Simulation summary

| crystal | symmetry | system | theory | remark | result | experimental value |
|---|---|---|---|---|---|---|
| rock-salt sodium fluoride | Fm-3m | +0.8% equibiaxial strain in (001) | DFT-PBEsol | without LO-TO splitting | highest phonon wavenumber at q = 0 (without LO–TO splitting) 253 1/cm | unstrained NaF (Fm-3m): highest zone-centre phonon 250.5 cm⁻¹ |
| RbLa2TlSe4 | P-6m2 | - | DFT-r2SCAN | - | volume 33 Å3/atom | - |
| RbKGe2H6 | Pm | - | DFT (LDA) | - | formation enthalpy -0.3 eV atom⁻¹ | - |
| SrCu2NiF8 | P2/m | - | DFT-PBEsol | not the ground state | DOS within ~0.4 eV of EF 0.510 states/eV per atom; spin polarisation in the vicinity of the Fermi level -82.38 %; largest on-site spin moment 1.764 μ_B | - |
| CrMnAs2 | Pmn21 | -0.5% equibiaxial strain in (100) | DFT-PBEsol | - | DOS within ~0.2 eV of EF 0.530 states/eV per atom; spin polarisation in the vicinity of the Fermi level -25.59 %; largest on-site spin moment 2.076 μ_B; energy relative to the unstrained structure 0.660 meV atom⁻¹; average in-plane stress (σxx + σyy)/2 (tensile > 0) -1.438 GPa | - |
| Ba2MnMoO6 | P4/mmm | - | DFT-PBEsol | doubtful | volume 13 Å3/atom | Ba2MnMoO6 (Fm-3m): volume 13.69 Å³/atom (diffraction) |
| Gd2TcGa | P63cm | - | PBE+U | - | unit cell dimension a 8.019 Å; lattice parameter c 9.798 Å | - |
| PdNi3Au3In3 | P3m1 | -2.4% equibiaxial strain in (0001) | DFT-r2SCAN | - | volume 17 Å3/atom | - |